DFT results

Calculations on Cs1 La2 Na1 Te4 in P2/m with PBEsol yield a lowest optical phonon at the zone centre (negative if imaginary) of 30.44 cm⁻¹, a mean electronic relative permittivity of 6.669 and a long-wavelength refractive index (mean over directions) of 2.582.

Calculations on Rh1 W4 in I4/m with PBEsol yield a lowest optical phonon at the zone centre (negative if imaginary) of 106.1 cm⁻¹.

Calculations on Au2 Ba1 Si2 in I4/mmm with optPBE-vdW yield a lowest optical phonon at the zone centre (negative if imaginary) of 46.09 cm⁻¹.

Experimentally, SnS2 (P-3m1) has a thermal conductivity of 3.45 W/(m K) (nanostructure, 16 nm, in the basal plane, 295 K, microfabricated thermoelectric measurement platform). Calculations on 4H-SnS2 in P63mc with r²SCAN+D3(BJ) yield a lowest optical phonon at the zone centre (negative if imaginary) of 26.57 cm⁻¹, a mean lattice thermal conductivity at 300 K of 10.80 W/(m K), a lattice thermal conductivity across the c axis at 300 K of 15.23 W/(m K), a lattice thermal conductivity along the c axis at 300 K of 1.923 W/(m K) and a mean lattice thermal conductivity at 300 K with a single isotope of each element of 11.04 W/(m K).